How well do first-principles methods describe Na4PuO4(OH)3·2H2O (P-1)?

### Volume
| source | value | notes |
|---|---|---|
| r²SCAN+U | 10.89 Å³/atom | calculated |
| r2SCAN meta-GGA | 10.88 Å³/atom | calculated |
| expt. | 11.02 Å³/atom | 100 K, diffraction |